Calculated properties

revTPSS run on ruthenium diselenide (space group Pa-3, #205) finished: ΔE_f = -0.41 eV/atom; vs measured: formation enthalpy -160 kJ/mol, or -0.56 eV per atom (at 298 K, from decomposition pressures)
optB86b-vdW run on pyrite-type platinum diantimonide (space group Pa-3, #205) finished: a = 6.517 Å; vs measured: a = 6.44 Å
BLYP run on NaV2O4 (space group C2/c, #15) finished: magnetic moment per atom = 0.43 μB per atom
HSEsol run on Ti3GeC2 MAX phase finished: aggregate shear modulus = 153 GPa, isotropic Young's modulus = 368 GPa, Poisson's ratio (polycrystalline average) = 0.201, C11 = 414 GPa, C12 = 109 GPa, C13 = 104 GPa; vs measured: shear modulus 145 GPa (polycrystal, 298 K, resonant ultrasound spectroscopy), Young's modulus 340 GPa, Poisson's ratio 0.19 (300 K, ultrasonic pulse echo)
optB86b-vdW run on InVO4 (space group Cmcm) finished: cell volume per atom = 13.6 Å3/atom; vs measured: volume 13.53 Å³/atom (diffraction)
AFQMC run on lithium nitrate (space group R-3c, #167), using the r²SCAN-relaxed structure finished: cohesive energy E_coh = 3.92 eV/atom
SCAN run on HoAu2 (space group I4/mmm, #139) finished: a = 3.671 Å, lattice constant c = 8.874 Å; vs measured: a = 3.676, c = 8.934 Å (CaC2 type)
SCAN run on Pd2Ga (space group Pnma, #62) finished: cell volume per atom = 14.4 Å3/atom; vs measured: volume 14.43 Å³/atom (295 K, diffraction)
QSGW run on antifluorite magnesium germanide (space group Fm-3m, #225), using the r²SCAN-relaxed structure finished: calculated smallest direct gap = 1.97 eV; vs measured: smallest direct gap 1.64 eV (antifluorite, E0 transition at k = 0, tentative assignment, electroreflectance)
HSE06 run on manganese(II) tungstate (space group P2/c, #13) (remark: in its own antiferromagnetic order) finished: magnetic moment per atom = 0.00 μB per atom
PBE+D3 run on Cd4As2Br3 (space group Pa-3, #205) finished: cell volume per atom = 28.1 Å3/atom; vs measured: volume 27.95 Å³/atom (150 K, diffraction)
PBE run on RTP (rubidium titanyl phosphate) finished: calculated E_g = 3.10 eV; vs measured: optical gap 3.22 eV (along c, polarized transmission)
PBE+D3 run on wurtzite-derived Zn2PN3 finished: a = 9.328 Å, b = 5.452 Å, lattice constant c = 4.948 Å; vs measured: a = 9.378, b = 5.477, c = 4.924 Å (powder X-ray diffraction, on the paper's own axes)
optB88-vdW run on Heusler Co2MnSi finished: spin contribution to the Co magnetic moment = 1.06 μB, spin contribution to the Mn magnetic moment = 2.91 μB; vs measured: ordered moment 0.75 μB (Heusler, for Co), ordered moment 3.57 μB (Heusler, for Mn)
B3LYP run on paratellurite (tellurium dioxide) finished: calculated E_g = 4.38 eV; vs measured: optical gap 3.5 eV
PBE+D3 run on EuCd2P2 (space group P-3m1, #164) finished: cell volume per atom = 22.2 Å3/atom
MS2 run on chalcopyrite silver indium diselenide (space group I-42d, #122) finished: cell volume per atom = 27.8 Å3/atom; vs measured: volume 27.00 Å³/atom (diffraction)
HSEsol run on grossite (CA2) finished: ΔE_f = -3.23 eV/atom; vs measured: formation enthalpy -950.7 kcal/mol (298 K)
HSEsol run on HoMnO3 (space group P63cm) (remark: 4f moments left out) finished: magnetic moment per atom = 0.27 μB per atom
AM05 run on IrSn2 (space group Fm-3m, #225) finished: cell volume per atom = 21.2 Å3/atom; vs measured: volume 21.22 Å³/atom (diffraction)
SCAN run on Ti2AlC MAX phase finished: bulk modulus B_0 = 147 GPa; vs measured: bulk modulus 139.6 GPa (300 K, resonant ultrasound spectroscopy)
SCAN, Reuss's bound, as under hydrostatic pressure run on CuMnO2 (space group C2/m, #12) finished: bulk modulus B_0 = 113 GPa; vs measured: bulk modulus 116 GPa (monoclinic distorted delafossite, powder, synchrotron XRD in diamond anvil cell)
r2SCAN run on half-Heusler LuPtBi finished: cohesive energy E_coh = 5.19 eV/atom
BEEF-vdW run on SrHI3O9 (space group P21/c, #14) finished: cell volume per atom = 16.6 Å3/atom
r2SCAN run on KAsSe2 (space group Cc, #9) finished: a = 7.845 Å, b = 10.757 Å, lattice constant c = 12.768 Å, ∠(a, c) = 108.11 °
rev-vdW-DF2 run on TmPO4 (space group I41/amd) finished: C33 = 380 GPa, C44 = 82.5 GPa, C66 = 21.2 GPa; vs measured: C44 67 GPa (zircon, earlier measurement), C66 16 GPa (zircon, earlier measurement)
RPBE run on AlB2-type zirconium diboride finished: ΔE_f = -1.00 eV/atom; vs measured: formation enthalpy -310 kJ/mol (298 K, vapour pressure)
PBE run on Pb4V2O4(Se2O5)(SeO3)4 (space group Fdd2, #43) finished: a = 12.357 Å, b = 26.095 Å, lattice constant c = 13.603 Å; vs measured: a = 12.215, b = 25.029 Å (single crystal, 296 K, single-crystal X-ray diffraction, on the paper's own axes)
revPBE+D3 run on K3GdF6 (space group P21/c, #14) finished: magnetic moment per atom = 0.70 μB per atom
r2SCAN+rVV10, corrected for spin-orbit coupling run on half-Heusler HfPtSn finished: ΔE_f = -1.09 eV/atom
RPBE run on tetragonal cerium orthovanadate (space group I41/amd, #141) finished: C33 = 245 GPa, C44 = 36.4 GPa, C66 = 11.7 GPa
revTPSS run on chalcopyrite copper aluminum sulfide finished: ΔE_f = -0.74 eV/atom